BiVZr (I4/mmm, tetragonal) | r2SCAN+D3(BJ)-ATM | volume per atom: 21.5 A^3/atom
AgInSe2 (R-3m), +0.75% biaxial strain in the (11-20) plane | r2SCAN+D4 | volume per atom: 22.4 A^3/atom; vs measured: unstrained AgInSe2 (I-42d): volume 27.27 Å³/atom (diffraction)
Hg4BeS5 (I-4, tetragonal) | r²SCAN | volume per atom: 23.1 A^3/atom
ordered Zn0.5Mg0.5 (R-3m, rhombohedral) | r²SCAN | volume per atom: 18.4 A^3/atom
Bi2Sr2Se7 (Imma, orthorhombic) | HISS | volume per atom: 30.3 A^3/atom
TaVGe4 (P-1, triclinic) | PBEsol | volume per atom: 15.1 A^3/atom
Ti3S3Se2Te (R3, rhombohedral), at p = 1.5 GPa | HSE06+D3(BJ) | volume per atom: 19.3 A^3/atom
double perovskite Ba2YSbO6 (Fm-3m) | PET-OMAD-S (machine-learned potential) | volume per atom: 14.9 A^3/atom
Cu4IrTi (F-43m, cubic) | r2SCAN-L | volume per atom: 12.7 A^3/atom
CaAg2SiSe3S (P1) | PBEsol (remark: doubtful: it relaxed to a cell whose proportions differ from the given one's by over 8%) | volume per atom: 22.7 A^3/atom
HfMgN2 (R-3m, rhombohedral) | MACE-MPA-0 (machine-learned potential) | volume per atom: 11.2 A^3/atom
AgZr2Hf (P4/mmm, tetragonal) | BEEF-vdW | volume per atom: 21.8 A^3/atom
2H-elemental silver | LDA | volume per atom: 16.1 A^3/atom; vs measured: volume 17.81 Å³/atom (diffraction)
Cs3TeO4F (P-43m), -1.5% biaxial strain in the (111) plane | r²SCAN | volume per atom: 25.8 A^3/atom
Sn4CuPd2 (R-3m, rhombohedral), (10-10) plane strained biaxially by +0.8% | r²SCAN | volume per atom: 20.9 A^3/atom
LaCoP (I41md) | PBEsol | volume per atom: 18.2 A^3/atom
BaSiP2O8 (C2/m), at 3 GPa | BEEF-vdW | volume per atom: 12.4 A^3/atom
RhIrMnW (I-4m2, tetragonal) | PET-OMat-S (machine-learned potential) (remark: not the ground state) | volume per atom: 14.2 A^3/atom
Ni2Dy2Te (P-6m2, hexagonal) | PET-OMat-S (machine-learned potential) | volume per atom: 22.3 A^3/atom
CdBiS2Br (C2/m) | PBEsol | volume per atom: 24.3 A^3/atom; vs measured: volume 24.94 Å³/atom (293 K, diffraction)
HgCd3Se2STe (Cm, monoclinic) | HSE03 | volume per atom: 29.8 A^3/atom
Cu2Pt2AsPS4 (Cm, monoclinic), at p = 12 GPa | vdW-DF-cx | volume per atom: 15.8 A^3/atom
NiRuNb2 (P4/mmm, tetragonal) | r²SCAN | volume per atom: 14.9 A^3/atom
Zr2CN (Pnnm) | GAM | volume per atom: 12.6 A^3/atom
Bi2TaNbO8 (P2) | optPBE-vdW | volume per atom: 13.7 A^3/atom
Lu2SbTe (C2/m) | r²SCAN | volume per atom: 27.8 A^3/atom
IrCuSiS4 (Imma, orthorhombic) | r2SCAN+D3(BJ) | volume per atom: 16.4 A^3/atom
Pb2SrO2I2 (C2/m, monoclinic), (001) plane strained biaxially by +3% | r2SCAN+rVV10 | volume per atom: 29.1 A^3/atom
Rb6Au4BrCl (I4/mmm) | MACE-MPA-0 (machine-learned potential) | volume per atom: 35.5 A^3/atom
BaYBS4 (C2/m) | PBEsol | volume per atom: 22.2 A^3/atom
Ir3NbSi4 (R3, rhombohedral) | r²SCAN | volume per atom: 14.4 A^3/atom
TaLuSe4 (P2/c, monoclinic), ε_[010] = -2%, uniaxial | PBEsol | volume per atom: 23.4 A^3/atom